Calculated properties

Crystal; Space group; System; measured; Functional; Remark; Result
HfTaGeO6; Imm2; -; -; GGA-PBEsol; -; volume 10.2 A^3/atom
ordered InSe0.75S0.25; P3m1; -; -; r²SCAN+D3(BJ); -; volume 28.8 A^3/atom
Mo2P3F3; Cmmm; -; -; PET-MAD-S 1.6 (machine-learned potential); without LO-TO splitting; highest phonon wavenumber at q = 0 (without LO–TO splitting) 517 cm^-1
MoVB2; I41md; -; -; MACE-MPA-0 (machine-learned potential); -; bulk modulus 291 GPa
Ba3Ca3AlBiO2; P-4m2; -; -; SevenNet-0 (machine-learned potential); -; heat of formation -1.39 eV/atom
KLiTaNbO6; R3; -; -; r²SCAN; doubtful: it includes the strain energy of another functional's geometry; heat of formation -2.74 eV/atom
CoNiAl2; P2/m; -; -; GGA-PBE; -; heat of formation -0.33 eV/atom
SrRuO3; Cmcm; at 5 gigapascals; -; GGA-PBEsol; -; Fermi-level density of states 0.429 states/eV per atom
GeHfN2; R-3m; -; -; optB88-vdW; -; heat of formation -0.87 eV/atom
GeBi4Te7; P-3m1; -; band gap = 0.22 eV (0 K); HSE03; -; theoretical band gap 0.64 eV
4H-SiC; -; input structure: variant 1 in space group P63mc; -; GFN1-xTB (tight binding); -; ΔE relative to R3m 4.22 meV/atom
TaMoSe4; Pm; -; -; rev-vdW-DF2; -; volume 21.0 A^3/atom
Bi2FeAlO6; R3; -; -; GGA-PBEsol; not the ground state; volume 11.8 A^3/atom
Li2NbBiO6; R-3; +1.5% uniaxial strain parallel to [0001]; -; GGA-PBEsol; -; electron band mass 0.73 m_0
Pt4CoAl3; P3m1; on the lattice of Rh4CoAl3; -; GGA-PBEsol; -; "electronic density of states near the Fermi level (within about 0.2 eV) 0.642 states/eV per atom; spin polarization near the Fermi level -23.90 %; largest single-site spin moment (m_max) 0.828 Bohr magnetons"
ZnIn2Se4; I-4; -; -; PET-OMAD-S (machine-learned potential); -; wavenumber of the lowest-lying optical phonon at the Brillouin zone centre (negative if imaginary) 64.82 cm^-1
MgNiTi2O6; R3; -1% biaxial strain parallel to (0001); -; GGA-PBEsol; -; "a 4.970 Å; lattice constant c 13.87 Å; mass density 4.614 g/cc; mean nearest-neighbour distance 1.891 Å; shortest Ti–X distance (X in the first shell) 1.857 Å; longest Ti–neighbour distance in the first coordination sphere 2.092 Å"
TiNbN2; P4/mmm; -1.5% biaxial strain parallel to (001); -; GGA-PBEsol; -; "electronic density of states near the Fermi level (within about 0.2 eV) 0.456 states/eV per atom; average band velocity magnitude at EF 7.762 10⁵ m/s; E(ε) − E(0) 10.82 meV/atom; average in-plane stress (tensile positive) -11.63 GPa"
Rh6B2Sn5; P-62m; -; -; GGA-PBE; -; electronic density of states near the Fermi level (within about 0.4 eV) 0.306 states/eV per atom
ordered ZnS0.6Te0.4; I-4m2; -; -; GGA-PBE; -; heat of formation -0.62 eV/atom
Mg2SSe; R3m; -; -; GGA-PBEsol; -; wavenumber of the lowest-lying optical phonon at the Brillouin zone centre (negative if imaginary) 65.25 cm^-1
β-InSe; P63/mmc; -; -; rev-vdW-DF2; -; "modulus of rigidity (Hill average) 13.31 GPa; VRH Young's modulus 34.07 GPa; ΔE relative to R3m 1.83 meV/atom; Poisson's ratio νH in the Hill approximation 0.280"
La8N4S3Se3; Pm; -1.5% biaxial strain parallel to (001); -; HSE06@PBE; -; theoretical band gap 1.84 eV
ordered Sn1.5Ge0.5C; Cmc21; -; -; PET-MAD-S 1.6 (machine-learned potential); without LO-TO splitting; highest phonon wavenumber at q = 0 (without LO–TO splitting) 597 cm^-1
wurtzite ZnO; P63mc; +1.2% uniaxial strain parallel to [0001]; unstrained ZnO (P63mc): band gap = 3.37 eV (powder, 10 K, photoluminescence); GW (G0W0 from PBEsol); -; theoretical smallest direct gap 1.830 eV
W2MoS9; Cmmm; -; -; PET-MAD-S 1.6 (machine-learned potential); without LO-TO splitting; highest phonon wavenumber at q = 0 (without LO–TO splitting) 449 cm^-1
Sb2S3; -; sheet, -1% biaxial strain in its plane; -; PBEsol+D3; -; ionisation energy 5.86 eV
α-quartz SiO2; P3221; -; static permittivity = 4.5 (quartz, at 1.8 GHz); DFT-LDA; -; ε(0) 4.7
PbSiC2; P3m1; -; -; HSE06@PBE; -; theoretical band gap 1.15 eV
Cd2Zn3O5; R3m; -; -; SevenNet-0 (machine-learned potential); -; heat of formation -1.25 eV/atom
Fe2CoPd2; I4mm; -; -; GGA-PBEsol; doubtful; "electronic density of states near the Fermi level (within about 0.2 eV) 0.700 states/eV per atom; spin polarization near the Fermi level -53.78 %"
RuSi; P63/mmc; NiAs-type input structure; -; SCAN; -; "electronic density of states near the Fermi level (within about 0.2 eV) 0.456 states/eV per atom; ΔE relative to P213 271.4 meV/atom"